Calculated properties

| Compound | Space group | Theory | Remark | Result | experiment |
|---|---|---|---|---|---|
| KHg2ScO4 | C2/m, #12 | r²SCAN | - | mass density 6.49 g/cm3; energy relative to competing phases 33 meV per atom; cohesive energy 3.84 eV/atom | - |
| RbCl | Pm-3m | r2SCAN+rVV10 | - | frequency of the softest optical mode at the Brillouin-zone center 116 1/cm; maximum zone-center phonon frequency with LO-TO splitting 180 1/cm; mean polar phonon frequency 116 1/cm | - |
| HfSiO4 | I41/amd | a calculation of effective masses (r2SCAN on HSE06's structure, without spin-orbit coupling) | - | lowest hole effective mass in any crystal direction 1.89 m_0; maximum eigenvalue of the hole effective-mass tensor 6.03 m_0; splitting between the top two valence bands at the VBM 0.56 eV; minimum interband spacing to the next-higher band over near-edge electron states 0.00 eV; smallest energy separation to the next band among states near the valence band maximum 0.18 eV | - |
| CuInGeSe4 | I-4 | DD-r2SCANH with spin-orbit coupling | - | smallest vertical gap relative to the band gap E_g, both from DD-r2SCANH 0.00 eV | - |
| LuNiCd7 | Cmcm, #63 | PBEsol, at 300 K with vibrations | - | V(300 K) from PBEsol including phonons 20.12 Å3/atom | - |
| KRh2P2 | I4/mmm, #139 | PBEsol | - | mean atomic volume 19 Å3/atom | volume = 19.59 Å³/atom (diffraction) |
| NaSrHg2 | Amm2 | r²SCAN | - | mass density 6.89 g/cm3; energy relative to competing phases 46 meV per atom; cohesive energy 1.33 eV/atom; DOS at E_F 0.69 per eV per atom | - |
| Zr3Cu4Zn | Im-3m, #229 | r²SCAN | the magnetic order is undecided | largest local moment 0.09 μB; magnetization 0.05 T; abs(P(E_F)) 19 %; energy gain of the FM state over the most stable alternative spin configuration 1 meV per magnetic atom | - |
| YHI2 | P3m1, #156 | HSE06 | - | calculated direct gap E_g^dir 2.76 eV | - |
| Sr2GaNbO6 | R-3, #148 | r²SCAN | - | highest zone-centre vibrational wavenumber excluding the longitudinal-optical (LO) shift 835 1/cm; ν (strongest IR line) 239 1/cm; strength of the most intense infrared absorption line normalised to the summed strength of all lines 27 %; band strength A of the most intense infrared absorption 3097 km/mol per formula unit; ΣI_IR/V (all modes) 94.10 km/mol per Å³ | - |
| Sr2La2Sb3 | I213 | r²SCAN | - | magnetic moment 0.1 μB per atom | - |
| ZnAl2As4 | Pna21 | HSE06 | - | calculated direct gap E_g^dir 2.11 eV | - |